First-principles data

When unstrained Y2O3 (Ia-3) is measured, the band gap is 5.5 eV. At the HSE06 level, monoclinic yttria (C2/m) (+1.12% shear strain between [100] and [010]) shows a calculated minimum direct band gap of 5.820 eV.

In experiments on KZn4P3 (R-3m), a = 4.045, c = 34.184 Å (200 K, diffraction). At the PBEsol level, KZn4P3 (R-3m) shows a cell parameter a of 3.987 angstrom, a lattice constant c of 33.66 angstrom, a ρ_calc of 4.230 g/cm^3 and an average nearest-neighbor distance of 2.474 angstrom.

At the r2SCAN level, Ta2CoNi3 (R-3m) shows a volume of 12.5 A^3/atom.

At the r2SCAN+SOC level, LaSeS (Cm) shows a ΔHf of -2.04 eV per atom.

According to r2SCAN, ScAgCd2 (Fm-3m) (on the lattice of ScAgZn2) (remark: without LO-TO splitting) has a highest optical phonon frequency at Γ of 281 cm⁻¹.

At the PBEsol level, AgInSe2O8 (C2/m) shows a bulk modulus of 37 GPa.

According to HSE06, BeZn4S4Te (R3m) has a calculated minimum direct band gap of 1.156 eV and a mh* (harmonic average over directions) of 0.314 m₀.

At the HSEsol level, Sc3ZnGa2 (P4/mmm) shows a volume of 18.1 A^3/atom.